- Ag3 Cu1 (space group No. 123): HSE calculated band gap 0.00 eV
- O7 Sr2 Ta2 (space group No. 63), at 5 GPa: HSE calculated band gap 4.44 eV [measured: O7 Sr2 Ta2 (Cmcm) at ambient pressure: band gap = 4.6 eV]
- Hf1 Mo3 V4 (space group No. 123): TM calculated band gap 0.00 eV
- Hf1 S1 Se3 Sn1 (space group No. 156): optB88-vdW calculated band gap 0.37 eV
- Pb1 S4 Si1 (space group No. 82), lattice parameters set to GeSiS4 values: DSH calculated band gap 2.02 eV
- Au2 Cd1 (space group No. 71): r²SCAN calculated band gap 0.00 eV
- Ba1 Ge2 In4 Si1 (space group No. 123), lattice parameters set to BaMg4Ge2Si values: HSE03 calculated band gap 0.00 eV
- ordered SrS0.8Se0.2 (space group No. 12): HSE calculated band gap 3.23 eV
- Au3 Fr1 S2 (space group No. 12): HSE calculated band gap 2.62 eV
- Ag1 S4 Sr2 Y1 (space group No. 10), lattice parameters set to Sr2YAgSe4 values: r2SCAN+SOC calculated band gap 1.60 eV
- As4 Pb2 Si1 Sn1 (space group No. 82), lattice parameters set to Cd2SnSiAs4 values: HISS calculated band gap 0.00 eV
- BSe (space group R3m): DD-r2SCANH calculated band gap 2.89 eV
- La1 O4 Sc1 (space group No. 8): HSE calculated band gap 5.20 eV
- Ga3 Hf5 N3 Zr1 (space group No. 8): HSE calculated band gap 0.00 eV
- CdZnSeTe (space group R3m), -0.8% biaxial strain in the (10-10) plane: r²SCAN calculated band gap 1.18 eV
- As2 Ca1 La1 Ni2 (space group No. 164): HSE03+SOC calculated band gap 0.00 eV
- CaAg2GeS4 (space group I222), +0.75% uniaxial strain along [100]: GW (G0W0 from HSE06) calculated band gap 1.60 eV
- Al2 As3 In3 P2 (space group No. 160), -1% equibiaxial strain in (0001): B3LYP calculated band gap 1.24 eV
- Nb5 Ta2 Ti1 (space group No. 139), lattice parameters set to TiTa2W5 values: GGA-PBEsol calculated band gap 0.00 eV
- Ca2 Pb1 Se3 Sr1 Te1 (space group No. 6): HSE calculated band gap 2.83 eV
- S1 Sb4 Se4 Te1 (space group No. 10): r2SCAN+rVV10 calculated band gap 0.25 eV
- Hf4PdAl (space group I422): rVV10 calculated band gap 0.00 eV
- Pd3 W1 (space group No. 139), at 10 GPa: r2SCAN+D3(BJ)-ATM calculated band gap 0.00 eV
- Ga3 N7 Sc4 (space group No. 160), lattice parameters set to Sc4In3N7 values: HSE12s calculated band gap 1.91 eV